{"compound": "RhNiF6", "space_group": "P-3", "method": "DFT-r2SCAN", "net magnetic moment [μB/atom]": 0.21}
{"compound": "TiFeN", "space_group": "P4/nmm", "system": "spins up-up-down-down", "method": "DFT-PBEsol", "net magnetic moment [μB/atom]": 0.00}
{"compound": "Ni2Zr3HfGe2Si2", "space_group": "Cm", "system": "under biaxial strain of -3% in the (010) plane", "method": "DFT (LDA)", "remark": "doubtful: the average over energy may be far from the value at the Fermi level itself, and can even change the other way", "density of states within about 0.2 eV of the Fermi level [states/eV per atom]": 0.511}
{"compound": "MgGa2Te4", "space_group": "P-42m", "method": "DFT-PBEsol", "formation energy [eV/atom]": -0.41}
{"compound": "GeSe3", "space_group": "P2_1/m", "method": "DFT (LDA)", "volume [Å³/atom]": 23.2}
{"compound": "Al4Ni2PtCo", "space_group": "P4mm", "method": "DFT-PBEsol", "remark": "without LO-TO splitting", "highest zone-center phonon frequency [cm-1]": 386}
{"compound": "WNbSe4", "space_group": "Pm", "method": "rVV10", "remark": "without LO-TO splitting", "highest zone-center phonon frequency [cm-1]": 284}
{"compound": "Sn3SeTe5", "space_group": "P3m1", "method": "rev-vdW-DF2", "formation energy [eV/atom]": -0.15}
{"compound": "Nb2Mg4O9", "space_group": "P3", "method": "HSEsol", "calculated band gap [eV]": 3.79}
{"compound": "SO2", "space_group": "Aea2", "system": "-1% uniaxial strain along [010]", "method": "rev-vdW-DF2", "volume [Å³/atom]": 17.2, "expt.": "unstrained SO2 (Aea2): volume = 18.45 Å³/atom (143 K, diffraction)"}
{"compound": "ZnBeCu4Ge2Se6Te2", "space_group": "Pm", "system": "under biaxial strain of -1.6% in the (001) plane", "method": "DFT-PBEsol", "energy relative to the unstrained cell [meV/atom]": 4.660, "mean in-plane stress, positive in tension [GPa]": -2.087}
{"compound": "Ir8Ni", "space_group": "I4/mmm", "method": "DFT-PBEsol", "lowest optical phonon at the zone centre (negative if imaginary) [cm⁻¹]": 114.1}
{"compound": "WInO4", "space_group": "Cmmm", "system": "-1% uniaxial strain along [010]", "method": "DFT-HSE06", "remark": "doubtful: the k-mesh, or the interpolation on it, may be too coarse", "density of states within about 0.2 eV of the Fermi level [states/eV per atom]": 0.059}
{"compound": "CoRb2CsO4", "space_group": "I-4m2", "method": "DFT-r2SCAN", "net magnetic moment [μB/atom]": 0.50}
{"compound": "CH6N4O4", "space_group": "P2_1/c", "system": "under an applied pressure of 6 GPa", "method": "optB88-vdW", "calculated smallest direct gap [eV]": 1.841}
{"compound": "Rh3Hf2", "space_group": "Immm", "system": "at the lattice parameters of V2Rh3", "method": "DFT-PBEsol", "density of states within about 0.2 eV of the Fermi level [states/eV per atom]": 0.605}
{"compound": "HfCaSiO5", "space_group": "C2/c", "method": "DFT-r2SCAN", "volume [Å³/atom]": 12.6}
{"compound": "chalcopyrite CuBSe2", "system": "under an applied pressure of 6 GPa", "method": "DFT-HSE06", "lattice constant a [Å]": 5.227, "lattice constant c [Å]": 9.388, "density [g/cm³]": 6.015, "mean distance to the nearest neighbour [Å]": 2.122, "shortest distance from B to its first shell of neighbours [Å]": 2.044, "longest distance from B to its first shell of neighbours [Å]": 2.044}
{"compound": "TiMoCo", "space_group": "P3m1", "system": "on the lattice of WMoCo", "method": "DFT-r2SCAN", "density of states within about 0.2 eV of the Fermi level [states/eV per atom]": 1.065, "mean Fermi velocity [10⁵ m/s]": 2.852, "spin polarisation near the Fermi level [%]": -6.00, "largest spin moment on one atom [μB]": 1.709}
{"compound": "Sn2NbTaY2", "space_group": "P-4m2", "system": "[110]–[001] shear strain: +3%", "method": "PBEsol+DMFT", "largest lasting moment of a d shell in the paramagnet [μB]": 0.114, "largest instantaneous moment of a d shell [μB]": 1.729, "mass enhancement of the quasiparticles": 1.022}
{"compound": "ZnAgCr4O8", "space_group": "F-43m", "method": "DFT-PBEsol", "density of states within about 0.4 eV of the Fermi level [states/eV per atom]": 0.381, "spin polarisation near the Fermi level [%]": 99.92, "shear modulus (Hill average) [GPa]": 50.80, "Young's modulus (Hill average) [GPa]": 139.8, "elastic constant C11 [GPa]": 238.7, "elastic constant C12 [GPa]": 161.6}
{"compound": "Nb4Pd3", "space_group": "P6/mmm", "method": "DFT-r2SCAN", "calculated band gap [eV]": 0.00}
{"compound": "stannite SnHgCu2Te4", "method": "DFT-HSE06", "calculated band gap [eV]": 0.36}
{"compound": "C9H5F3MoO3", "space_group": "P1", "system": "at 4 GPa", "method": "DD-r²SCANH", "calculated smallest direct gap [eV]": 5.648}